TiNbRu2 (space group P4/mmm) was studied in PBEsol, where its lowest optical phonon at the zone centre (negative if imaginary) equals 113.6 cm⁻¹. HfFeGa5 (space group P4/mmm) (-3.6% axial strain along [100] at fixed cross-section) was studied in PBEsol (remark: without LO-TO splitting), where its top optical phonon equals 342 cm⁻¹. Ca2NH (space group P-3m1) was studied in rVV10, where its volume equals 16.4 Å³ per atom. In the lab, Ca2NH (Fd-3m) shows a volume of 16.28 Å³/atom (293 K, diffraction). AgSc2AsSe2 (space group I-4m2) (cell parameters taken from AgGa2AsSe2) was studied in BEEF-vdW, where its calculated band gap equals 0.93 eV.